According to DFT-HSE06, melilite Sr2CoGe2O7 has a calculated maximum gap around the Fermi energy of 3.356 eV, a calculated energy separation between the highest filled and lowest empty states of 3.356 eV and a largest on-site spin moment of 2.602 Bohr magnetons. When Sr2CoGe2O7 (P-421m) is measured, the ordered moment is 2.81 μB (for Co, 2.5 K, neutron powder diffraction). According to MACE-MPA-0 (machine-learned potential), a neutral Ge vacancy (V_Ge) in ordered Ge0.125Si0.875 (space group P-4m2) (64-atom host supercell, Ge-rich regime) has a formation energy of 2.5 eV.